AuCu3-type TmPt3 / BEEF-vdW, with its ensemble's spread / ΔH_f: -1.07 eV per atom [measured: formation enthalpy = -364.4 kJ/mol (powder, direct synthesis calorimetry)]
hafnium indium carbide MAX phase / BLYP / ΔH_f: -0.63 eV per atom
nickel tantalate (NiTa2O6) [P4_2/mnm] / HSEsol / ΔH_f: -2.70 eV per atom
LiBa4Ga5Se12 [P-42_1c] / AM05 / ΔH_f: -1.22 eV per atom
praseodymium hexaboride (PrB6) [Pm-3m] / r2SCAN+D3 / ΔH_f: -0.56 eV per atom
cotunnite-type PbBr2 [Pnma] / AM05 / ΔH_f: -0.89 eV per atom [measured: formation enthalpy = -278.7 kJ/mol (standard enthalpy quoted from a thermochemical table)]
orthorhombic zinc monoarsenide / HSE / ΔH_f: -0.21 eV per atom
cotunnite-type tin dichloride / rVV10 / ΔH_f: -1.26 eV per atom [measured: formation enthalpy = -325 kJ/mol, or -1.12 eV/atom (298 K)]
cubic perovskite potassium trifluoromanganate / PBE+D3 / ΔH_f: -2.60 eV per atom
K3YF6 [P21/c] / HSE / ΔH_f: -3.46 eV per atom
orthorhombic molybdic anhydride / B3LYP (remark: it relaxed far from the starting structure) / ΔH_f: -2.05 eV per atom [measured: formation enthalpy = -745 kJ/mol (orthorhombic, 298 K)]
fcc palladium monohydride / HSEsol / ΔH_f: -0.20 eV per atom